Calculated properties

1. Sb$_2$SeTe$_2$ [No. 160], 2D form, 2 ML: r²SCAN+rVV10 (remark: doubtful) electron affinity 5.1 eV
2. TiPBr [No. 156], point defect V$_{Ti}$ (q = 0), 27-atom simulation cell: PBE+D3(BJ) mean outward shift of the defect site's first shell of neighbours 0.343 Å, largest shift of a host atom 1.197 Å
3. Sc3InO6 [Pc]: HSE06 calculated band gap 5.4 eV
4. CaCdAsBr [No. 187], (11-20) surface, film thickness 9.6 Å: PBE+D3(BJ) surface energy 0.2 J/m2
5. Ti$_6$BSn$_2$ [No. 189], point defect Ga$_{Sn}$, site fraction 1/6: LDA density of states within about 0.4 eV of the Fermi level 0.885 states/eV per atom
6. L12-ordered CoPd$_3$: SevenNet-0 (machine-learned potential) volume 15 Å³/atom
7. corundum-type In$_2$O$_3$ [No. 167], (0001) surface, film thickness 12.3 Å: GGA-PBE electron affinity 5.0 eV; vs experiment: In2O3 (Ia-3): electron affinity = 4.5 eV
8. TaW$_3$S$_7$Se [No. 156], point defect V$_{S}$ (q = 0) (site 5 of 7), 36-atom simulation cell: PBE+D3(BJ) mean outward shift of the defect site's first shell of neighbours -0.025 Å, largest shift of a host atom 0.035 Å
9. W$_2$S$_3$Se [No. 156], point defect P$_{S}$ (site 3 of 3), site fraction 1/12: r²SCAN+D3(BJ)-ATM substitution energy 1.8 eV
10. As$_4$SeS [No. 156], point defect I$_{Se}$ (site 2 of 2), site fraction 1/6: GGA-PBEsol (remark: doubtful) density of states within about 0.4 eV of the Fermi level 0.339 states/eV per atom
11. wurtzite BP [No. 186], point defect V$_{B}$ (q = 0), 36-atom simulation cell: GGA-PBE mean outward shift of the defect site's first shell of neighbours 0.019 Å, largest shift of a host atom 0.035 Å
12. Ga$_2$NP [No. 156], (11-20) surface, film thickness 3.6 Å: PET-OMAD-S (machine-learned potential) surface energy 0.4 J/m2
13. EuO [Fm-3m], (001) surface, 9.9 Å film: GGA-PBEsol work function 2.2 eV; vs experiment: EuO (Fm-3m): work function = 1.8 eV
14. Ca4Se3SO12 [Pm]: GGA-PBE mean electron effective mass 1.54 m_e
15. Ti$_2$V$_2$CN [No. 12], (1 0 0) surface, film thickness 3.4 Å: r²SCAN (remark: doubtful: the cells may be in different spin or electronic states, so their differences needn't come from the stated change) density of states within about 0.2 eV of the Fermi level 1.031 states/eV per atom
16. AlGaPAs [No. 26]: HSE06@PBE calculated smallest direct gap 2.014 eV
17. PtS$_2$ [No. 164], 2D form, 3 ML: optB88-vdW ionization energy 5.6 eV
18. MgAl$_2$H$_8$, 2D form: GGA-PBE electron affinity 3.1 eV
19. Na$_2$S [No. 62]: r²SCAN (remark: doubtful: it includes the strain energy of another functional's geometry) formation energy -1.2 eV/atom; vs experiment: Na2S (Fm-3m): formation enthalpy = -365 kJ/mol (298 K, thermochemical tables)
20. Ba$_2$ZrTiO$_6$ [No. 123]: MACE-MPA-0+D3(BJ) (machine-learned potential) formation energy -3.4 eV/atom
21. α-Si3N4 [P31c], B substituting for Si (site 2 of 2), 1 in 12: GGA-PBE calculated widest gap near the Fermi level 4.604 eV, calculated gap between filled and empty levels 0.000 eV; vs experiment: undoped Si3N4 (P31c): optical gap = 5.6 eV (powder, diffuse reflectance edge)
22. L11 NiCu [R-3m], (11-20) surface, 6.2 Å film: GGA-PBE calculated band gap 0.0 eV
23. Ti [No. 225], (1 1 0) surface, film thickness 4.3 Å: spline MEAM (force field) surface energy 1.6 J/m2; vs experiment: Ti (phase not stated): mean surface energy = 1.7 J/m² (high temperature, printed temperature unit doubtful)
24. Fe2P-type Pd$_2$Si, (10-10) surface, film thickness 16.8 Å: GGA-PBEsol density of states within about 0.2 eV of the Fermi level 0.233 states/eV per atom